According to LDA, AlN (space group F-43m) (at 16 GPa) has a theoretical Eg^dir of 4.982 eV. In the lab, AlN (F-43m) shows a smallest direct gap of 5.93 eV (film, spectroscopic ellipsometry).
At the HSE06 level, CuGaO4Si (space group Imma, No. 74) (at the lattice parameters of CuInSiO4) shows a theoretical Eg^dir of 1.024 eV.
According to evGW@r²SCAN, Hg2MgTe3 (space group Cmc21, No. 36) has a theoretical Eg^dir of 1.221 eV.
According to HSE06, Al6AsP5 (space group C222, No. 21) has a theoretical Eg^dir of 2.234 eV.
At the PBEsol level, AlGaN4Sc2 (space group C2/m, No. 12) shows a theoretical Eg^dir of 1.597 eV.
According to HSE06, S5SeTiZr2 (space group Cm, No. 8) has a theoretical Eg^dir of 1.277 eV.
According to HSE06+D3(BJ), I6Na2Pt (space group R-3, No. 148) (uniaxial strain ∥ [11-20]: +3%) has a theoretical Eg^dir of 1.959 eV, a strain energy Es of 1.991 meV/atom and a longitudinal stress in uniaxial tension (+) or compression (−) of 0.649 GPa.
At the LDA level, NaC (space group Immm) shows a theoretical Eg^dir of 3.328 eV.